KCuUS3 (Cmcm): calculated and measured properties

Volume. Experiment gives 23.66 Å³/atom (293 K, diffraction). Calculations give 22.64 Å³/atom with GGA-PBEsol, 23.9 Å³/atom with r²SCAN, 23.69 Å³/atom with CHGNet 0.3.0 (machine-learned potential) and 21.58 Å³/atom with LDA.